Simulation summary

We ran SevenNet-0+D3(BJ) (machine-learned potential) on SrCaHf2O6 (P4/mmm, #123) and found that its incompressibility is 170 GPa.
When TiNbSi4 (F222, #22) (-1.6% uniaxial strain along [100]) is calculated with PBEsol, the calculated VBM–CBM gap is 0.0 eV.
When Pb2HfTiO6 (I4mm, #107) is calculated with r²SCAN, the V/N is 13 A^3/atom.
When Sr7CaTi8O24 (Pm-3m, #221) (-0.5% biaxial strain in the (111) plane) is calculated with PET-OMat-S (machine-learned potential), the energy relative to the unstrained structure is 0.652 meV per atom and the avg. in-plane stress (+ = tension) is -1.740 GPa.
We ran PBEsol on Cd2Zn3O5 (R3m) and found that its ρ is 6.177 g/cm3, its nearest-neighbor distance averaged over all atoms is 2.021 Å, its cell parameter a is 3.330 Å, its c-axis length is 42.07 Å and its mean distance d_avg of the 4 nearest atoms from the Cd site is 2.165 Å.
We ran LDA on MgZn3O4 (Cc, #9) and found that its calculated minimum direct energy gap is 1.308 eV. In experiments on Mg0.25Zn0.75O (alloy, wurtzite, P63mc), the band gap is 3.8 eV (film, 300 K, optical absorption).
We ran HSE06@PBE on Al2O3 (aluminum oxide) (C2/m, #12) (at 7.5 GPa) and found that its calculated minimum direct energy gap is 7.171 eV. As measured, Al2O3 (α, R-3c) at ambient pressure has a band gap of 8.8 eV (300 K).
We ran PBEsol on PdRuCo8 (P2/m) and found that its cell parameter a is 6.157 Å, its lattice parameter b is 2.530 Å, its c-axis length is 7.466 Å, its ρ is 10.04 g/cm3, its nearest-neighbor distance averaged over all atoms is 2.434 Å and its β (conventional cell) is 105.2 degrees.
When TaWSe8 (P422) is calculated with PET-OMat-S (machine-learned potential), the lowest optical phonon frequency at Γ (imaginary shown as negative) is 26.21 cm⁻¹.
When GaAlN2 (P3m1, #156) is calculated with LDA, the calculated minimum direct energy gap is 2.784 eV.
We ran PET-OMAD-S (machine-learned potential) on wurtzite AlP (P63mc) (+2% uniaxial strain along [1-100]) and found that its energy relative to the unstrained structure is 2.916 meV per atom and its applied uniaxial stress (σ > 0 for tension) is 2.279 GPa.
We ran MACE-MPA-0 (machine-learned potential) on ZrCu2Ag (Fm-3m, #225) and found that its incompressibility is 113 GPa.